Simulation summary

| formula | symmetry | system | functional | remark | result | lab value |
|---|---|---|---|---|---|---|
| Al5GaSb6 | P31m | - | PET-MAD-S 1.6 (machine-learned potential) | - | volume 29.4 Å³/atom | - |
| PbSi2CGe2 | P3m1 | -1.6% biaxial strain in the (0001) plane | rVV10 | - | lattice constant a 3.224 Å; lattice constant c 12.79 Å; density 6.068 g/cm³; mean distance to the nearest neighbour 2.298 Å; shortest distance from Ge to its first shell of neighbours 2.440 Å; longest distance from Ge to its first shell of neighbours 2.578 Å | - |
| Cd$_2$BaP$_2$ | P$\bar{3}$m1, no. 164 | under 6 GPa pressure | PBEsol | - | electron effective mass 0.34 m_e | - |
| zincblende aluminum monophosphide | F$\bar{4}$3m, no. 216 | - | PBE | without LO-TO splitting | highest zone-center phonon 428 cm-1 | zone-centre TO phonon 54.5 meV (zincblende) |
| Mg2CdZnO4 | P4/mmm | P4mm order with 57% unlike pairs | MACE-MPA-0 (machine-learned potential) | - | volume 11.0 Å³/atom | - |
| Cd$_4$PTe$_2$Br | Pmm2, no. 25 | uniaxial strain ε = +2.4% along [100] | PET-OMat-S+D3(BJ) (machine-learned potential) | - | energy relative to the unstrained cell 2.244 meV/atom; uniaxial stress, positive in tension 0.915 GPa | - |
| BiSnSbS$_4$ | - | atomically thin sheet | PBEsol | doubtful | ionization potential 5.79 eV | - |
| tin(IV) oxide | P3$_1$21, no. 152 | - | MACE-MPA-0 (machine-learned potential) | - | volume 19.4 Å³/atom | SnO2 (P42/mnm): volume 11.91 Å³/atom (diffraction) |